At the DFT (PBEsol) level, PdRh in P4/mmm shows a volume of 14.1 Å3/atom.
Experiment gives InN (phase not stated) a band gap of 0.7 eV (typical value). According to DFT-LDA, B1 indium nitride has a theoretical band-gap energy of 0.27 eV.
At the r²SCAN+rVV10 level, lanthanum yttrium ruthenium boride (LaYRu6B4) in P6/mmm, hexagonal (remark: doubtful: it includes the strain energy of another functional's geometry) shows an excess enthalpy over a mechanical mixture of P6/mmm YRu3B2 and P6/mmm LaRu3B2 of 11.31 meV/atom.
According to HSE06 hybrid DFT, indium gallium nitride (In2GaN3) in P-3m1, trigonal (using the Sc2GaN3 cell parameters) has a theoretical Eg (direct) of 2.370 eV.
According to PET-OMAD-S (machine-learned potential), Ti2NbAl5 intermetallic in P4/mmm, tetragonal has a stiffness matrix element C44 of 89.12 GPa, a VRH Poisson's ratio of 0.229, a polycrystalline longitudinal sound velocity of 6.886 km s⁻¹, a transverse sound velocity vt of the polycrystalline aggregate of 4.083 km s⁻¹ and a ΘD (elastic) of 537.0 K.
In experiments on TiO2 (phase not stated) at ambient pressure, the longitudinal speed of sound is 9.26 km/s (298 K). In experiments on TiO2 (rutile, P42/mnm) at ambient pressure, the Poisson's ratio is 0.278 (single crystal, 298 K, Hill average from single-crystal constants, ultrasonic pulse) and the transverse speed of sound is 5.04 km/s. At the DFT (PBEsol) level, anatase TiO2 in I41/amd (at 5 GPa) shows a stiffness matrix element C13 of 160.6 GPa, a stiffness matrix element C33 of 197.7 GPa, a stiffness matrix element C44 of 42.78 GPa, a VRH Poisson's ratio of 0.369, a polycrystalline longitudinal sound velocity of 8.416 km s⁻¹ and a transverse sound velocity vt of the polycrystalline aggregate of 3.837 km s⁻¹.
In experiments on GaCaSiH (P3m1), a = 4.091, c = 4.763 Å (diffraction). At the DFT (PBEsol) level, GaCaSiH in P3m1, trigonal shows a ρ of 3.507 g/cm³, a mean NN distance of 2.066 Å, an a-axis length of 4.054 Å, a unit cell dimension c of 4.621 Å and a ⟨d⟩ from the Ca site to its 3 NNs of 2.358 Å.
At the r²SCAN+D4 level, InAlPAs in Pmm2 (-1% biaxial strain in the (001) plane) shows a hole effective mass mh* harmonically averaged over directions of 0.232 m0, an E(ε) − E(0) of 1.667 meV/atom and a mean in-plane normal stress in the tension-positive convention of -1.112 GPa.
According to PET-OMat-S (machine-learned potential), Ga3NP2 in I-4m2, tetragonal ((001) in-plane biaxial strain of +0.75%) has a volume of 17.6 Å3/atom.
Experiment gives TaB2 (P6/mmm) at ambient pressure a volume of 8.93 Å³/atom (diffraction). According to r2SCAN meta-GGA, hexagonal tantalum diboride (at p = 8 GPa) has a volume of 8.9 Å3/atom.
At the Stillinger-Weber (force field) level, Zn2CdS2Te in P3m1, trigonal shows a volume of 24.4 Å3/atom.
At the HSE06@PBE level, NaTaN2 in R-3m (-2.4% biaxial strain in the (11-20) plane, other dimensions held) shows a theoretical band-gap energy of 2.18 eV.
When unstrained GaAs (F-43m) is measured, the transverse speed of sound is 3.35 km/s (single crystal, 300 K, piezoelectrically active shear mode). When unstrained GaAs (zincblende, F-43m) is measured, the Debye temperature is 344 K (300 K). At the DFT (PBEsol) level, GaAs (gallium arsenide) ((001) in-plane biaxial strain of -2%) shows a transverse sound velocity vt of the polycrystalline aggregate of 2.835 km s⁻¹ and a ΘD (elastic) of 333.9 K.
In experiments on ZnO (P63mc), the band gap is 3.2 eV (wurtzite). According to DFT (PBE), ZnO (zinc oxide) has a theoretical band-gap energy of 0.73 eV.
At the DFT-LDA level, tungsten ruthenium silicide (WRuSi) in F-43m, cubic shows a D(E) averaged from about 0.2 eV below to about 0.2 eV above EF of 0.136 states/eV per atom, a Hill shear modulus of 87.44 GPa, a Young's modulus (Voigt–Reuss–Hill average) of 235.2 GPa, a stiffness matrix element C11 of 335.2 GPa, a stiffness matrix element C12 of 211.1 GPa and a stiffness matrix element C44 of 110.1 GPa.
At the DFT (PBEsol) level, cristobalite-type BPO4 in I-4 (+1.5% biaxial strain in the (001) plane) shows a Hill shear modulus of 58.45 GPa, a Young's modulus (Voigt–Reuss–Hill average) of 128.5 GPa, a stiffness matrix element C11 of 144.5 GPa, a stiffness matrix element C12 of -41.46 GPa and a stiffness matrix element C13 of 39.13 GPa.